crystal, space group, system, experiment, functional, remark, result
tetragonal MgO, No. 136, fixed ZnO cell, "unstrained MgO (rocksalt, Fm-3m): highest zone-centre phonon = 396 cm⁻¹ (single crystal, 300 K, infrared spectroscopic ellipsometry)", PET-MAD-S 1.6 (machine-learned potential), without LO-TO splitting, highest zone-center phonon 621 cm⁻¹
rhombohedral LiPd4CuAl2, No. 166, fixed LiPd4AgAl2 cell, -, PBEsol, -, mean distance to the nearest neighbour 2.624 Å; mean distance from the Cu site to its 14 nearest neighbours 2.806 Å
rhombohedral BaHgF4, No. 166, -, -, PBE, -, volume 17.8 Å³ per atom
rhombohedral BiAlO3, -, -, "density = 8.201 g/cm³ (perovskite, from unit-cell volume), a = 5.375, c = 13.391 Å (powder)", PBEsol, -, density 8.574 g/cm³; mean distance to the nearest neighbour 1.974 Å; lattice constant a 5.363 Å; lattice constant c 13.25 Å; mean distance from the Al site to its 6 nearest neighbours 1.923 Å
tetragonal RbCuTiN2, No. 115, -, -, PBEsol, -, density 4.556 g/cm³; mean distance to the nearest neighbour 2.191 Å; lattice constant a 3.572 Å; lattice constant c 6.425 Å; mean distance from the Ti site to its 4 nearest neighbours 2.016 Å
monoclinic SnSSe, No. 12, -, -, PBE+D3(BJ), -, lattice constant a 13.46 Å; lattice constant b 3.760 Å; lattice constant c 6.492 Å; density 5.287 g/cm³; mean distance to the nearest neighbour 2.628 Å; β of the conventional cell 118.6 °
tetragonal CoAl4, No. 87, uniaxially strained by +1.6% along [001], -, EAM (force field), -, "energy relative to the unstrained cell 1.091 meV/atom; uniaxial stress, positive in tension 1.413 GPa"
hexagonal Sn, No. 194, -, "Sn (β-Sn, I41/amd): highest zone-centre phonon = 126.6 cm⁻¹ (Γ5 mode, zero-pressure value of fit to pressure data, Raman spectroscopy)", PBE, without LO-TO splitting, highest zone-center phonon 179 cm⁻¹